{"formula": "CuPt-ordered In₀.₅Ga₀.₅P", "case": "(112̄0) slab, t_film = 4.0 Å", "xc": "DFT-PBE", "conduction band minimum below the vacuum level [eV]": 3.66}
{"formula": "Mo3Te5Se", "case": "sheet", "xc": "SCAN", "remark": "doubtful", "conduction band minimum below the vacuum level [eV]": 3.92}
{"formula": "2H epsilon-gallium selenide", "case": "ultrathin sheet, 2-layer", "experimental value": "GaSe (phase not stated): electron affinity 3.35 eV", "xc": "PBE+D3(BJ)", "conduction band minimum below the vacuum level [eV]": 3.95}
{"formula": "Ga₅NP₃As", "sg": "Imm2", "case": "(100) slab, t_film = 7.5 Å", "xc": "DFT-r2SCAN", "conduction band minimum below the vacuum level [eV]": 4.39}
{"formula": "chromium(III) oxychloride", "sg": "Pmmn", "case": "ultrathin sheet, layer number N = 1", "xc": "rev-vdW-DF2", "conduction band minimum below the vacuum level [eV]": 5.15}
{"formula": "TiGe₂O₆", "sg": "C2", "case": "(001) slab, t_film = 11.7 Å", "xc": "revTPSS", "conduction band minimum below the vacuum level [eV]": 4.01}
{"formula": "rock-salt tin monoselenide", "case": "(110) slab, t_film = 8.4 Å", "experimental value": "SnSe (orthorhombic (GeS-type, Pnma)): electron affinity 4.03 eV ((100) face, photoemission plus optical absorption)", "xc": "SCAN", "conduction band minimum below the vacuum level [eV]": 3.75}
{"formula": "tungsten disulfide", "case": "ultrathin sheet", "xc": "DFT (LDA)", "conduction band minimum below the vacuum level [eV]": 4.02}
{"formula": "Sn₂HfS₅Se", "sg": "Cm", "case": "ultrathin sheet, layer number N = 1", "xc": "PBE+D3(BJ)", "remark": "doubtful", "conduction band minimum below the vacuum level [eV]": 5.47}
{"formula": "MgTe", "case": "(001) film, about 12 Å thick", "xc": "DFT-PBE", "conduction band minimum below the vacuum level [eV]": 4.30}
{"formula": "B1 cesium iodide", "case": "(001) slab, t_film = 11.7 Å", "experimental value": "CsI (Pm-3m): electron affinity 0.1 eV", "xc": "r2SCAN+D4", "conduction band minimum below the vacuum level [eV]": 1.13}
{"formula": "w-aluminum nitride", "case": "(112̄0) slab, t_film = 9.3 Å", "experimental value": "AlN (P63mc): electron affinity 1.9 eV", "xc": "LAK", "conduction band minimum below the vacuum level [eV]": 2.57}
{"formula": "ordered Ge₀.₅Si₀.₅O₂", "sg": "Pmn2₁", "case": "(100) slab, t_film = 4.2 Å", "xc": "HSE06@PBE", "conduction band minimum below the vacuum level [eV]": 6.64}
{"formula": "beta-lead(II) oxide", "case": "ultrathin sheet, layer number N = 1", "xc": "DFT (LDA)", "conduction band minimum below the vacuum level [eV]": 2.49}
{"formula": "NbTaO₅", "sg": "P2₁/m", "case": "(010) slab, t_film = 7.7 Å", "xc": "r2SCAN+D3(BJ)-ATM", "conduction band minimum below the vacuum level [eV]": 3.80}
{"formula": "ordered Si₀.₅Sn₀.₅", "sg": "P6̄m2", "case": "(0001) slab, H-capped slab of thickness 7.0 Å", "xc": "HSE06@PBE", "conduction band minimum below the vacuum level [eV]": 3.72}
{"formula": "MoTa₂O₈", "case": "ultrathin sheet", "xc": "DFT-r2SCAN", "remark": "doubtful", "conduction band minimum below the vacuum level [eV]": 6.97}
{"formula": "AlGaNP", "sg": "P3m1", "case": "(112̄0) slab, t_film = 3.5 Å", "xc": "HSEsol", "conduction band minimum below the vacuum level [eV]": 2.97}
{"formula": "InGaNAs", "sg": "R3m", "case": "(11-20) surface, 7.6 Å film", "xc": "DFT (LDA)", "conduction band minimum below the vacuum level [eV]": 4.65}
{"formula": "KSbS₂", "sg": "C2/c", "case": "(001) slab, t_film = 11.9 Å", "xc": "r2SCAN+rVV10", "conduction band minimum below the vacuum level [eV]": 3.32}
{"formula": "beta-HfNBr", "sg": "R-3m", "case": "sheet, 2 layers", "xc": "PBE+D3(BJ)", "conduction band minimum below the vacuum level [eV]": 4.19}
{"formula": "SrNaAs", "sg": "P6̄2m", "case": "(101̄0) slab, t_film = 20.2 Å", "xc": "PW91", "conduction band minimum below the vacuum level [eV]": 2.26}
{"formula": "silver nitrite", "sg": "Imm2", "case": "ultrathin sheet, layer number N = 1", "xc": "optB86b-vdW", "conduction band minimum below the vacuum level [eV]": 5.24}
{"formula": "zirconium dioxide", "sg": "P4₂/nmc", "case": "(100) slab, t_film = 7.2 Å", "experimental value": "ZrO2 (phase not stated): electron affinity 2.5 eV", "xc": "DFT-PBEsol", "conduction band minimum below the vacuum level [eV]": 2.46}